First-principles data

Hf2Pd2Au in Cmcm, (110) surface, 9.3 Å film / HSE03 / calculated VBM–CBM gap 0.00 eV
PuIn in P4/mmm, (110) face, t$_{film}$ = 11.0 Å / GGA-PBEsol / electron work function 3.71 eV
avogadrite (KBF$_{4}$), (100) face, t$_{film}$ = 13.0 Å / GGA-PBEsol / EA 0.70 eV
TaSnS$_{2}$Se$_{2}$ in P$\bar{3}$m1 / rSCAN / electronic density of states near the Fermi level (within about 0.4 eV) 0.289 states/eV per atom
BaZrO$_{3}$ in I4/mcm / DFT-LDA / calculated widest gap in the density of states around E$_{F}$ 3.221 eV / calculated highest occupied to lowest unoccupied eigenvalue gap 3.221 eV [experimental value: BaZrO3 (Pm-3m): band gap = 5.1 eV (powder, UV-vis diffuse reflectance)]
Sc$_{2}$Co$_{3}$Si in P6$_{3}$/mmc / DFT-LDA / electronic density of states near the Fermi level (within about 0.4 eV) 0.942 states/eV per atom
Ag$_{2}$MnGeTe$_{4}$ in I$\bar{4}$2m, neutral Te$_{\mathrm{Mn}}$, 32-atom simulation cell / r²SCAN / electronic density of states near the Fermi level (within about 0.4 eV) 0.222 states/eV per atom / spin polarisation in the vicinity of the Fermi level -25.54 % / total spin moment m$_{s}$ of the cell 14.37 Bohr magnetons / maximum local spin moment 4.477 Bohr magnetons
ordered In$_{0.75}$Ga$_{0.25}$P$_{0.25}$Sb$_{0.75}$ in Cm / SevenNet-l3i5 (machine-learned potential) (remark: without LO-TO splitting) / highest-frequency Γ mode without LO–TO splitting 326 cm⁻¹
CaMgCu in P$\bar{6}$2m / SevenNet-l3i5 (machine-learned potential) / stiffness matrix element C44 23.53 GPa / Poisson's ratio (Hill) 0.325 / aggregate compressional wave velocity V$_{P}$ 4.482 km/s / v$_{t}$ (polycrystal) 2.283 km/s / Debye temperature Θ$_{D}$ from the average sound velocity 267.7 K
Ta$_{3}$Mo in Pmma, (100) face, t$_{film}$ = 6.9 Å / vdW-DF-cx / electronic density of states near the Fermi level (within about 0.2 eV) 1.144 states/eV per atom
Zn2GaMg in P-1 / r²SCAN / average volume per atom 16.5 Å³/atom
TiNb$_{3}$Ga$_{2}$ in Cmmm, (010) face, t$_{film}$ = 13.0 Å / r²SCAN (remark: doubtful: it includes the strain energy of another functional's geometry) / surface energy σ 1.70 J/m²
Rh$_{4}$Pt$_{5}$Zn in P4/mmm, (110) face, t$_{film}$ = 3.9 Å / r²SCAN / electronic density of states near the Fermi level (within about 0.2 eV) 1.568 states/eV per atom
Pb$_{3}$CdS$_{4}$ in Imm2, (100) face, t$_{film}$ = 10.1 Å / SG4 / calculated VBM–CBM gap 0.81 eV
Pt3Te8 in R-3, neutral Te vacancy (2-fold site), 33-atom cell / HSE / electronic density of states near the Fermi level (within about 0.4 eV) 0.377 states/eV per atom
BaSiF6 in R-3m, (11-20) surface, 7.2 Å film / HSE / EA 1.24 eV
kyanite (Al$_{2}$SiO$_{5}$), Au$_{\mathrm{Al}}$ (site 4 of 4), 1 of 8 replaced / HSE / a 5.687 Å / b-axis lattice constant 7.219 Å / c-axis length 7.978 Å / average distance from the impurity site to the 6 nearest atoms 2.123 Å / atomic volume change ΔΩ/Ω$_{0}$ 4.868 %
Y$_{8}$Co$_{3}$CuS$_{4}$ in Cm / r²SCAN / crystallographic density D$_{x}$ 5.348 g cm⁻³ / ⟨d$_{NN}$⟩ 2.652 Å / a 7.777 Å / b-axis lattice constant 7.761 Å / c-axis length 11.28 Å / conventional unit-cell parameter β 99.94 deg
Sr3BiO6 in R-3, Sb substituting for Bi (site 2 of 2), 1 in 4 / r²SCAN / electronic density of states near the Fermi level (within about 0.4 eV) 0.901 states/eV per atom
PdRh$_{4}$Pt$_{3}$Ag$_{4}$ in Cm / HSE / formation energy 0.10 eV/atom
HfSn$_{3}$S$_{4}$Se$_{4}$ in Cm / HSE06+D3 / calculated direct band gap 1.351 eV
Heusler FeCo$_{2}$Ga / GGA-PBEsol / a 5.636 Å / crystallographic density D$_{x}$ 9.030 g cm⁻³ / ⟨d$_{NN}$⟩ 2.441 Å / shortest nearest-neighbor distance 2.441 Å [experimental value: a = 5.737 Å (298 K)]
LiH$_{3}$S$_{2}$ in C2/m / rev-vdW-DF2 / formation energy -0.48 eV/atom
BaAuO$_{2}$ in R$\bar{3}$m, (11$\bar{2}$0) face, t$_{film}$ = 10.4 Å / GGA-PBEsol / electronic density of states near the Fermi level (within about 0.2 eV) 1.536 states/eV per atom
hexagonal PdTe / r²SCAN / electronic density of states near the Fermi level (within about 0.4 eV) 0.501 states/eV per atom
LaNiAgSi$_{2}$ in P4/nmm, neutral v$_{\mathrm{Ni}}$, 30-atom simulation cell / GGA-PBEsol / electronic density of states near the Fermi level (within about 0.4 eV) 0.418 states/eV per atom
ZrIBr$_{2}$ in Amm2, neutral v$_{\mathrm{Br}}$ (site 1 of 3), relative to the pure elements, supercell of 32 atoms / r2SCAN+rVV10 / formation enthalpy 4.16 eV
Cu$_{6}$Al in R$\bar{3}$m, (11$\bar{2}$0) face, t$_{film}$ = 6.5 Å / GGA-PBEsol / calculated VBM–CBM gap 0.00 eV
Ca8Rh in Fm-3m, (111) surface, 19.1 Å film / GGA-PBEsol (remark: doubtful) / electronic density of states near the Fermi level (within about 0.2 eV) 0.939 states/eV per atom
Hf6TiN7 in R-3m, Se substituting for N (site 1 of 4), 14.3% Se / r²SCAN / a 3.224 Å / c-axis length 57.60 Å / average distance from the impurity site to the 6 nearest atoms 2.706 Å / atomic volume change ΔΩ/Ω$_{0}$ 9.109 %
La2AgCu in Pmn21, (100) surface, 9.4 Å film / HSE (remark: doubtful: it includes the strain energy of another functional's geometry) / surface energy σ 0.92 J/m²
SrCa$_{2}$P$_{2}$ in P$\bar{3}$m1 / B3LYP / calculated VBM–CBM gap 2.89 eV